{"formula": "GdHfTa3C5 (gadolinium hafnium tantalum carbide)", "sg": "#8", "xc": "r2SCAN meta-GGA", "largest atomic moment [μB]": 6.84, "magnetisation [T]": 0.00, "size of the spin polarisation at Fermi level [%]": 0.0, "lead of parallel spins over the best other order [meV per magnetic atom]": -8}
{"formula": "CaZn2As2 (calcium zinc arsenide)", "sg": "#164", "experiment": "volume 21.03 Å³/atom (diffraction)", "xc": "r²SCANh", "volume [Å³ per atom]": 20.8}
{"formula": "ZnHfF6 (zinc hafnium fluoride)", "sg": "#148", "xc": "DFT (PBE)", "formation energy [eV per atom]": -3.23}
{"formula": "NdMnSb2 (neodymium manganese antimonide)", "sg": "#129", "xc": "r2SCAN meta-GGA", "remark": "4f moments left out; the magnetic order is undecided", "largest atomic moment [μB]": 4.15, "magnetisation [T]": 0.00, "size of the spin polarisation at Fermi level [%]": 0.0, "lead of parallel spins over the best other order [meV per magnetic atom]": -3}